According to r²SCAN, MoGa4 (space group #229) has a volume of 19.9 Å³ per atom. At the r²SCAN level, Cs2ZrF6 (space group #164) shows a volume of 19.6 Å³ per atom. Experiment gives it a volume of 19.81 Å³/atom (diffraction).